Computed values

| compound | symmetry | functional | result | measured |
|---|---|---|---|---|
| Sr₂Lu₆O₁₁ | P1, no. 1 | DFT-HSE06 | calculated lowest direct bandgap 5.29 eV; density ρ 8.88 g cm⁻³; energy relative to competing phases 49 meV/atom | - |
| W₃O₄F₁₀ | P1, no. 1 | r2SCAN+D4 | calculated lowest direct bandgap 4.30 eV | - |
| NaAlO(CO₃) | P6̄, no. 174 | DFT-HSE06 | calculated lowest direct bandgap 6.68 eV; density ρ 2.88 g cm⁻³; energy relative to competing phases 115 meV/atom | - |
| CsMnFe₂Se₄ | P2, no. 3 | DFT-HSE06 | calculated lowest direct bandgap 2.54 eV | - |
| RbNiCrF₆ | Imma, no. 74 | r2SCAN+U | calculated lowest direct bandgap 3.26 eV | - |
| RbGd(CO₃)₂ | C2/c, no. 15 | r2SCAN+rVV10 | calculated lowest direct bandgap 4.53 eV | - |
| Ba2SrF6 | P-62m | DFT-HSE06 | calculated lowest direct bandgap 8.35 eV | - |
| BaCu2S2 | C2/m | DFT-HSE06 | calculated lowest direct bandgap 1.84 eV | BaCu2S2 (α, Pnma): band gap = 2.3 eV |
| CsCr2F6 | P212121 | r2SCAN+rVV10 | calculated lowest direct bandgap 0.62 eV | - |
| Sr₂SnSiO₆ | Fm3̄m, no. 225 | r2SCANh | calculated lowest direct bandgap 3.72 eV; calculated electronic band gap Eg with SOC included 3.72 eV; density ρ 6.15 g cm⁻³; energy relative to competing phases 131 meV/atom | - |
| half-Heusler LiMgSb | F-43m | DFT-HSE06 | calculated lowest direct bandgap 2.46 eV | - |
| tungsten sulfide selenide (WSeS) | R3m, no. 160 | DFT-HSE06 | calculated lowest direct bandgap 2.22 eV | WSeS (alloy, P63/mmc): optical gap = 1.77 eV (1 layer, micro-photoluminescence peak) |
| cesium hexabromotantalate(V) (CsTaBr₆) | C2/c, no. 15 | HSEsol | calculated lowest direct bandgap 3.03 eV; calculated electronic band gap Eg with SOC included 2.79 eV; density ρ 4.91 g cm⁻³; energy relative to competing phases -63 meV/atom | - |
| LaIF₂ | R3̄m, no. 166 | DFT-HSE06 | calculated lowest direct bandgap 4.74 eV | - |
| AgAsS₂ | Cc, no. 9 | DFT-HSE06 | calculated lowest direct bandgap 1.57 eV | AgAsS2 (phase not stated): smallest direct gap = 2.14 eV (293 K, photoconductivity spectral maximum) |
| VO2 | P21/c | DFT-HSE06 | calculated lowest direct bandgap 2.17 eV; density ρ 4.19 g cm⁻³ | density = 4.65 g/cm³ |
| corundum-type Mg₄Nb₂O₉ | - | DFT-HSE06 | calculated lowest direct bandgap 5.38 eV; density ρ 4.41 g cm⁻³; energy relative to competing phases -21 meV/atom | - |
| AgGaCl4 | Cmcm | DFT-HSE06 | calculated lowest direct bandgap 4.07 eV | - |
| Zn₃In₂S₆ | P3m1, no. 156 | r2SCAN+rVV10 | calculated lowest direct bandgap 0.32 eV | band gap = 2.8 eV (optical absorption) |
| Rb₁₀Cd₃O₈ | Cm, no. 8 | DFT-r2SCAN | calculated lowest direct bandgap 1.38 eV | - |
| Cu₂ZrTe₃ | C2/m, no. 12 | DFT-HSE06 | calculated lowest direct bandgap 0.59 eV | - |
| Sb₂(NH₃)NHCl₁₂ | P1, no. 1 | r2SCAN+D3 | calculated lowest direct bandgap 2.30 eV | - |
| BaIn₂Se₄ | Cccm, no. 66 | DFT-HSE06 | calculated lowest direct bandgap 2.80 eV | BaIn2Se4 (Fddd): band gap = 2.62 eV (single crystal, 11 K, optical energy gap) |
| ordered CsGe₀.₅Si₀.₅ | C2/c, no. 15 | DFT-HSE06 | calculated lowest direct bandgap 2.00 eV | - |
| pyrite-type MnTe2 | Pa-3 | DFT-HSE06 | calculated lowest direct bandgap 0.79 eV | - |
| Fe₅Cl₁₂ | P2/m, no. 10 | r2SCAN+U+rVV10 | calculated lowest direct bandgap 1.17 eV | - |
| aluminium monotelluride (AlTe) | P6₃/mmc, no. 194 | DFT-HSE06 | calculated lowest direct bandgap 2.38 eV | - |
| zinc pyrosulfate (ZnS₂O₇) | P2₁, no. 4 | DFT-PBE | calculated lowest direct bandgap 4.45 eV | - |
| Ca₂PN₃ | Cmc2₁, no. 36 | DFT-HSE06 | calculated lowest direct bandgap 3.87 eV | - |
| Li₂YBiI₆ | Pm, no. 6 | r2SCAN+D4 | calculated lowest direct bandgap 1.25 eV | - |
| BaBeCoO₄ | P6₃, no. 173 | r2SCAN+U | calculated lowest direct bandgap 1.76 eV | - |
| potassium trichlorogermanate (KGeCl₃) | P2₁3, no. 198 | DFT-HSE06 | calculated lowest direct bandgap 4.71 eV | - |